Simulation summary

Cs2AgBiCl6 double perovskite [Fm-3m] by HSE06 → theoretical E_g (direct) 3.90 eV
AgTe [Pnma] by PBE+D3 → ΔE_f -0.01 eV/atom
Ir3La [R-3m] by r²SCAN+rVV10 → cell length a 5.367 Å, lattice constant c 26.462 Å; vs expt.: a = 5.32, c = 26.34 Å (rhombohedral PuNi3 type, hexagonal setting, diffraction)
manganese germanium diphosphide chalcopyrite by PBE → ΔE_f -0.10 eV/atom
GaTb4SbS9 [Aea2] by revPBE → cell length a 13.681 Å, length of lattice vector b 14.072 Å, lattice constant c 14.415 Å; vs expt.: a = 13.53, b = 13.85, c = 14.05 Å (293 K, diffraction, on the paper's own axes)
magnesium silicide [Fm-3m], on the r2SCAN structure by B3LYP → theoretical E_g 1.27 eV; vs expt.: band gap 0.77 eV (cubic)
bcc chromium by LDA → volume 10.8 Å^3/atom; vs expt.: volume 11.99 Å³/atom (diffraction)
MgCu2-type Al2Gd by PBEsol → net spin moment 2.46 μB per atom; vs expt.: saturation moment per atom 2.3 μB (MgCu2 type (C15), 0 K)
β-K2SO4-type barium orthosilicate, on the r2SCAN structure by CAM-B3LYP → theoretical E_g 9.71 eV
FeB-type lanthanum monosilicide by optB88-vdW → volume 25.7 Å^3/atom; vs expt.: volume 25.16 Å³/atom (diffraction)
SiS2-type beryllium bromide by PBE0 → theoretical E_g (direct) 7.24 eV
cesium antimony bromide [P-3m1] by HSE06+D3 → ΔE_f -1.31 eV/atom
cubic cesium tin chloride [Pm-3m] by r²SCAN → cohesive energy E_coh 3.18 eV/atom
B11 ZrAg [P4/nmm] by r²SCAN+rVV10 → ΔE_f -0.12 eV/atom
CsCl-type RhY by MS2 → net spin moment 0.00 μB per atom
niobium by LAK → cell length a 3.360 Å; vs expt.: a = 3.306 Å (bcc)
lead sesquioxide [P2_1/c] by PBE+D3 → volume 15.8 Å^3/atom; vs expt.: volume 15.28 Å³/atom (diffraction)
aluminum arsenide, on the r2SCAN structure by DD-r²SCANH with spin-orbit coupling → theoretical E_g (direct) 3.12 eV; vs expt.: smallest direct gap 3.02 eV
tetragonal scheelite bismuth vanadate by r²SCAN+D4 → static dielectric constant 65.8; vs expt.: BiVO4 (monoclinic scheelite): static permittivity 68 (ceramic, at microwave frequency)
hydrogen trititanate [C2/m] by B3LYP → ΔE_f -2.72 eV/atom
IrAs3 [Im-3] by r²SCAN0 → cell length a 8.441 Å; vs expt.: a = 8.467 Å (skutterudite, 298 K)
calcium metagermanate perovskite [Pnma] by optB88-vdW → elastic tensor component C33 300 GPa, elastic tensor component C44 114 GPa, elastic tensor component C66 133 GPa
zinc-blende GaAs [F-43m], on the r2SCAN structure by G0W0 from r²SCAN → theoretical E_g (direct) 1.51 eV; vs expt.: band gap 1.43 eV (sphalerite, at Γ)
rhombohedral antimony triiodide [R-3], on the r2SCAN+rVV10 structure by LC-ωPBE → theoretical E_g (direct) 6.65 eV; vs expt.: band gap 2.3 eV
alpha-BaZn2As2 [Pnma] by BEEF-vdW → theoretical E_g (direct) 0.46 eV
C15 Rh2La [Fd-3m] by LDA → volume 17.7 Å^3/atom; vs expt.: volume 18.63 Å³/atom (diffraction)
zircon-type lutetium orthovanadate [I4_1/amd] by r²SCAN0 → maximum Gamma-point phonon wavenumber with the LO-TO correction 1019 cm⁻¹
KAg2PS4 [I-42m] by vdW-DF3-opt2 → cell length a 6.617 Å, lattice constant c 8.096 Å; vs expt.: a = 6.598, c = 8.155 Å (single crystal, 293 K, single-crystal X-ray diffraction)
magnesite (MgCO3) [R-3c] by HSEsol → volume 9.1 Å^3/atom; vs expt.: volume 9.29 Å³/atom (diffraction)
Cr23C6 [Fm-3m] by RPBE → μ_spin(Cr) 0.00 μ_B
In2SrAs2 [P6_3/mmc] by PBEsol → elastic tensor component C33 88.4 GPa, elastic tensor component C44 28.7 GPa, elastic tensor component C66 32.3 GPa
Na2MgC2O6 [R-3] by r²SCAN+D3 → ΔE_f -2.07 eV/atom